Computed values

When a neutral copper interstitial in In4TeSeS2 in P3m1 (under -1.5% of biaxial strain in the (0001) plane (on the ordered crystal's own axes), 32-atom cell, from the pure elements) is calculated with r2SCAN+D3(BJ)+SOC (remark: doubtful: it includes the strain energy of another functional's geometry), the formation energy E_f is 1.58 eV. We ran PBE+D3(BJ) on a nitrogen atom occupying a sulfur lattice site in NbSnS2Se2 in P2/m (1 in 8) and found that its mean density of states in a window of roughly ±0.4 eV centred on E_F is 0.299 states/eV per atom. When YAl5N6 in P2/m is calculated with mBJ, the electron effective mass is 0.53 m0. We ran PBE on NbWMo2(010) surface in Cmm2 (4.5 Å film) and found that its work function φ is 4.46 eV. When Al2GaB3N3P3 in P31m is calculated with BLYP (remark: doubtful: it includes the strain energy of another functional's geometry), the formation enthalpy is -0.66 eV per atom. We ran PBE on Sr2ZrTiO6 in I4/m and found that its unit-cell parameter a is 5.688 angstrom, its length of lattice vector c is 8.162 angstrom, its ρ_calc is 5.161 g/cm^3, its nearest-neighbor distance averaged over all atoms is 2.125 angstrom and its average distance from Sr to its 12 nearest neighbors is 2.866 angstrom. Experimentally, CdO (Fm-3m) has a volume of 12.94 Å³/atom (diffraction). We ran PBE on zinc-blende cadmium oxide and found that its atomic volume is 16.8 A^3/atom. When the (10-10) surface of hexagonal diamond Si in P63/mmc (10.0 Å film, hydrogen-capped) is calculated with revTPSS (remark: doubtful: it includes the strain energy of another functional's geometry), the surface formation energy with respect to the bulk and H2 molecules is 0.111 J m-2. We ran r2SCAN+D3(BJ) on a neutral S-on-Mo antisite (site 1 of 2) in WMo2ReS8 in Pmm2 (24-atom cell, from the pure elements) and found that its formation energy E_f is 4.89 eV. We ran PBE on In3P2As in Pm (remark: doubtful: the gap is so narrow that the bands may be inverted) and found that its harmonic mean of the directional hole effective masses is 0.058 m0. When TaVC(11-20) surface in P3m1 (6.0 Å film) is calculated with PBEsol, the nearest-neighbor distance averaged over all atoms is 2.011 angstrom, the film thickness measured between the outermost atomic centers is 4.459 angstrom and the smallest interatomic separation is 1.922 angstrom. When a lithium atom occupying a manganese lattice site in a sheet of manganese(II) bromide (25% Li) is calculated with PBE, the total magnetization of the cell is 14 μ_B and the largest local magnetic moment (spin contribution) is 4.188 μ_B. We ran PET-MAD-S 1.6 (machine-learned potential) on Sn2PbGe5Te2Se6 in Cm (remark: doubtful: it includes the strain energy of another functional's geometry) and found that its alloy formation enthalpy from the Pm parent compounds SnGe3TeSe3 and SnPb3TeSe3 is 21.10 meV atom⁻¹. We ran PBE on PbGe3SSeTe2 in Pmm2 and found that its atomic volume is 26.9 A^3/atom. When the (010) facet of costibite (cobalt antimony sulfide) (9.6 Å film) is calculated with LDA (remark: doubtful), the mean density of states in a window of roughly ±0.2 eV centred on E_F is 0.331 states/eV per atom. We ran PBE on TiVCo2Si2(100) surface in Pmn21 (7.2 Å film) and found that its mean density of states in a window of roughly ±0.2 eV centred on E_F is 1.162 states/eV per atom.